Calculated properties

r2SCAN+D3(BJ) predicts that Hf2TaTe6 (C2/m) has an a of 17.82 Å, a unit-cell edge length b of 3.856 Å, a unit-cell parameter c of 8.287 Å, a theoretical density of 8.026 g/cm3, a mean nearest-neighbour (NN) spacing of 2.835 Å and a lattice parameter β (conventional cell) of 108.7 °.
r²SCAN predicts that Al at the Zn position (AlZn) in ordered Mg0.75Zn0.25O (Imm2) (1 in 8) has an a of 3.484 Å, a unit-cell edge length b of 8.460 Å, a unit-cell parameter c of 6.016 Å, an average nearest-neighbor distance at the 5-coordinate dopant site of 1.900 Å and a volume change per atom of 0.112 %.
HSE predicts that Sb at the S position (SbS) in LiAgAl2S4 (I-4) (1 in 16) has an a of 5.706 Å, a unit-cell parameter c of 10.39 Å, an average nearest-neighbor distance at the 4-coordinate dopant site of 2.662 Å and a volume change per atom of 2.627 %.
r²SCAN gives Lu at the Mo position (LuMo) in α-MoB2 (12.5% Lu) an a of 3.039 Å, a unit-cell parameter c of 3.350 Å, an average nearest-neighbor distance at the 12-coordinate dopant site of 2.455 Å and a volume change per atom of 2.332 %.
r²SCAN predicts that I at the Te position (ITe) (3-fold site) in Cs2BaCd2Te4 (P-1) (1 in 12) has an a of 4.952 Å, a unit-cell edge length b of 9.165 Å, a unit-cell parameter c of 9.486 Å, an average nearest-neighbor distance at the 3-coordinate dopant site of 3.272 Å and a volume change per atom of 1.792 %.
GGA-PBEsol gives Mn5Co6Si (Immm) an a of 3.954 Å, a unit-cell edge length b of 5.606 Å, a unit-cell parameter c of 11.88 Å, a theoretical density of 8.277 g/cm3, a mean nearest-neighbour (NN) spacing of 2.416 Å and a closest atom–atom distance of 2.412 Å.
r²SCAN gives P at the S position (PS) in Mg3S2Se (Immm) (1 in 18) an a of 3.748 Å, a unit-cell edge length b of 5.312 Å, a unit-cell parameter c of 11.23 Å, an average nearest-neighbor distance at the 6-coordinate dopant site of 2.651 Å and a volume change per atom of 0.396 %.
r²SCAN gives TaNbMoP3 (Cm) an a of 8.685 Å, a unit-cell edge length b of 3.296 Å and a unit-cell parameter c of 6.587 Å.
r²SCAN gives SrIn4Ga3 (P4/mmm) an a of 4.937 Å and a unit-cell parameter c of 8.197 Å.
GGA-PBEsol gives Ga at the Fe position (GaFe) (next to 4 Fe, 3 Ni and 5 Pt) in Fe5Pt4Ni4 (P-1) (1 in 10) an a of 3.631 Å, a unit-cell edge length b of 6.932 Å, a unit-cell parameter c of 6.919 Å, an average nearest-neighbor distance at the 12-coordinate dopant site of 2.640 Å and a volume change per atom of 0.598 %.
r²SCAN predicts that Se at the As position (SeAs) in In3Al2AsSb4 (I-4m2) (1 in 5) has an a of 4.474 Å, a unit-cell parameter c of 31.46 Å, an average nearest-neighbor distance at the 4-coordinate dopant site of 2.682 Å and a volume change per atom of 0.736 %.
HSE gives Rb2ZrF6 (P-3m1) an a of 6.203 Å and a unit-cell parameter c of 4.884 Å. In the lab, it shows a = 6.16, c = 4.82 Å (diffraction).